First-principles data

DFT-PBE run on K2PtC2 (P-3m1) finished: VRH shear modulus G = 18.17 GPa, polycrystalline Young's modulus (Hill) = 47.22 GPa, elastic constant C11 = 38.03 GPa, elastic constant C12 = 15.94 GPa, elastic constant C13 = 9.47 GPa
DFT (r2SCAN) run on wurtzite SiGe (P63mc) finished: VRH shear modulus G = 63.90 GPa, polycrystalline Young's modulus (Hill) = 153.2 GPa, total energy with respect to the Imm2 structure = 20.13 meV atom⁻¹, Voigt-Reuss-Hill Poisson ratio ν_VRH = 0.199, H_V (empirical estimate) = 9.649 GPa
DFT-PBE run on HgCdTe2 (P-4m2) finished: VRH shear modulus G = 13.03 GPa, polycrystalline Young's modulus (Hill) = 34.71 GPa, elastic constant C11 = 55.58 GPa, elastic constant C12 = 18.69 GPa, elastic constant C13 = 29.34 GPa, elastic constant C33 = 44.88 GPa
DFT-PBE run on SnGe4Si (P3m1, No. 156) finished: VRH shear modulus G = 37.86 GPa, polycrystalline Young's modulus (Hill) = 93.08 GPa, elastic constant C11 = 110.0 GPa, elastic constant C12 = 33.11 GPa, elastic constant C13 = 26.56 GPa, elastic constant C33 = 123.8 GPa
DFT-PBEsol run on BaSrNI (R3m, No. 160) finished: VRH shear modulus G = 21.95 GPa, polycrystalline Young's modulus (Hill) = 56.20 GPa, elastic constant C11 = 72.55 GPa, elastic constant C12 = 28.46 GPa, elastic constant C13 = 25.06 GPa
MACE-MPA-0 (machine-learned potential) run on ordered YIn0.5Ga0.5O3 (P-6m2, No. 187) finished: VRH shear modulus G = 63.02 GPa, polycrystalline Young's modulus (Hill) = 166.6 GPa, elastic constant C11 = 221.7 GPa, elastic constant C12 = 112.3 GPa, elastic constant C13 = 127.2 GPa, elastic constant C33 = 223.7 GPa
SevenNet-l3i5 (machine-learned potential) run on Ti4CP2 (P-62m, No. 189) finished: VRH shear modulus G = 77.83 GPa, polycrystalline Young's modulus (Hill) = 199.7 GPa, elastic constant C11 = 230.9 GPa, elastic constant C12 = 105.0 GPa, elastic constant C13 = 115.2 GPa, elastic constant C33 = 250.4 GPa
MACE-MPA-0 (machine-learned potential) run on CrNi2B3 (Amm2) finished: VRH shear modulus G = 120.9 GPa, polycrystalline Young's modulus (Hill) = 310.1 GPa
PET-OMat-S (machine-learned potential) run on Cs5AgSe3 (P-62m, No. 189) finished: VRH shear modulus G = 2.00 GPa, polycrystalline Young's modulus (Hill) = 5.64 GPa, elastic constant C11 = 20.42 GPa, elastic constant C12 = 17.54 GPa, elastic constant C13 = 2.29 GPa, elastic constant C33 = 17.81 GPa
CHGNet 0.3.0 (machine-learned potential) run on LuFeCrO4 (R3m) finished: VRH shear modulus G = 29.89 GPa, polycrystalline Young's modulus (Hill) = 83.12 GPa, elastic constant C11 = 180.7 GPa, elastic constant C12 = 145.7 GPa, elastic constant C13 = 80.00 GPa, elastic constant C33 = 178.2 GPa
SevenNet-0 (machine-learned potential) run on Cd3SSeTe (P3m1, No. 156) finished: VRH shear modulus G = 11.68 GPa, polycrystalline Young's modulus (Hill) = 31.99 GPa, elastic constant C11 = 57.41 GPa, elastic constant C12 = 31.80 GPa, elastic constant C13 = 30.61 GPa, elastic constant C33 = 67.89 GPa
GFN1-xTB (tight binding) run on Hf2Ti5N7 (C2/m, No. 12), C2/m ordered phase, 52% dissimilar pairs finished: VRH shear modulus G = 107.8 GPa, polycrystalline Young's modulus (Hill) = 277.2 GPa, Voigt-Reuss-Hill Poisson ratio ν_VRH = 0.286, longitudinal sound speed in the polycrystalline material = 6.423 km/s, polycrystalline shear wave velocity = 3.515 km/s, Debye characteristic temperature from elastic data = 552.0 K
PET-OMAD-S (machine-learned potential) run on ordered Ga0.5Al0.5P (P-4m2, No. 115) finished: VRH shear modulus G = 43.53 GPa, polycrystalline Young's modulus (Hill) = 110.7 GPa, elastic constant C11 = 147.6 GPa, elastic constant C12 = 32.63 GPa, elastic constant C13 = 60.88 GPa, elastic constant C33 = 120.3 GPa
Stillinger-Weber (force field) run on ordered Cd0.2Hg0.2Zn0.6Te (Cc, No. 9) finished: VRH shear modulus G = 18.78 GPa, polycrystalline Young's modulus (Hill) = 49.88 GPa, Γ-point frequency of the computational cell's topmost phonon branch = 269.6 1/cm, configurational energy relative to the ordered Cm structure containing 33% unlike pairs = -0.044 meV atom⁻¹, Voigt-Reuss-Hill Poisson ratio ν_VRH = 0.328, longitudinal sound speed in the polycrystalline material = 3.425 km/s
MACE-MPA-0 (machine-learned potential) run on ThCu2 (P6/mmm, No. 191) finished: VRH shear modulus G = 31.59 GPa, polycrystalline Young's modulus (Hill) = 85.84 GPa, elastic constant C11 = 149.6 GPa, elastic constant C12 = 84.72 GPa, elastic constant C13 = 78.58 GPa, elastic constant C33 = 131.7 GPa
PET-OMat-S (machine-learned potential) run on Mn3CoSi4 (R3, No. 146) finished: VRH shear modulus G = 125.2 GPa, polycrystalline Young's modulus (Hill) = 300.3 GPa, elastic constant C11 = 329.5 GPa, elastic constant C12 = 86.86 GPa, elastic constant C13 = 78.89 GPa, elastic constant C33 = 350.6 GPa
DFT-PBEsol run on Cd2AsI (R3m, No. 160) finished: VRH shear modulus G = 7.56 GPa, polycrystalline Young's modulus (Hill) = 20.72 GPa, elastic constant C11 = 61.09 GPa, elastic constant C12 = 37.11 GPa, elastic constant C13 = 10.12 GPa, elastic constant C33 = 30.47 GPa
LAK run on NaCl-type gallium mononitride finished: VRH shear modulus G = 115.2 GPa, polycrystalline Young's modulus (Hill) = 286.0 GPa, elastic constant C11 = 279.6 GPa, elastic constant C12 = 136.9 GPa, elastic constant C44 = 158.7 GPa [experiment: GaN (P63mc): shear modulus 118 GPa, Young's modulus 323 GPa (single crystal, 298 K)]
MACE-MPA-0 (machine-learned potential) run on GeWO5 (Pm, No. 6) finished: VRH shear modulus G = 68.50 GPa, polycrystalline Young's modulus (Hill) = 170.1 GPa, Voigt-Reuss-Hill Poisson ratio ν_VRH = 0.242, longitudinal sound speed in the polycrystalline material = 5.497 km/s, polycrystalline shear wave velocity = 3.207 km/s, Debye characteristic temperature from elastic data = 462.8 K
DFT (r2SCAN) run on ordered Ge0.125Si0.875 (Pm, No. 6) finished: VRH shear modulus G = 66.71 GPa, polycrystalline Young's modulus (Hill) = 161.8 GPa, Voigt-Reuss-Hill Poisson ratio ν_VRH = 0.213, H_V (empirical estimate) = 10.07 GPa, longitudinal sound speed in the polycrystalline material = 8.175 km/s
PET-OMAD-S (machine-learned potential) run on NaLiPdH4 (I-4m2, No. 119) finished: VRH shear modulus G = 11.14 GPa, polycrystalline Young's modulus (Hill) = 29.36 GPa, elastic constant C11 = 54.91 GPa, elastic constant C12 = 19.62 GPa, elastic constant C13 = 10.60 GPa, elastic constant C33 = 51.11 GPa
PET-MAD-S 1.6 (machine-learned potential) run on ZrIn3 (Pm-3m, No. 221) finished: VRH shear modulus G = 12.48 GPa, polycrystalline Young's modulus (Hill) = 35.25 GPa, elastic constant C11 = 71.39 GPa, elastic constant C12 = 64.95 GPa, elastic constant C44 = 28.02 GPa, Voigt-Reuss-Hill Poisson ratio ν_VRH = 0.412
DFT-PBE run on MgO (magnesium monoxide) (Fm-3m, No. 225) finished: VRH shear modulus G = 119.9 GPa, polycrystalline Young's modulus (Hill) = 285.0 GPa, elastic constant C11 = 275.1 GPa, elastic constant C12 = 91.10 GPa, elastic constant C44 = 143.2 GPa [experiment: shear modulus 130 GPa (rock salt, 293 K), Young's modulus 332 GPa (polycrystal), C11 293 GPa (single crystal), C12 95.1 GPa (rock salt, single crystal, 300 K, Brillouin light scattering with XRD), C44 155.8 GPa (single crystal, 300 K)]
DFT-PBEsol run on cubic lead(II) titanate (Pm-3m, No. 221) finished: VRH shear modulus G = 100.3 GPa, polycrystalline Young's modulus (Hill) = 256.6 GPa, elastic constant C11 = 327.1 GPa, elastic constant C12 = 126.6 GPa, elastic constant C44 = 100.4 GPa [experiment: C11 234 GPa (cubic paraelectric, 783 K), C44 62 GPa (cubic paraelectric, 783 K); PbTiO3 (P4mm): Young's modulus 81 GPa (298 K)]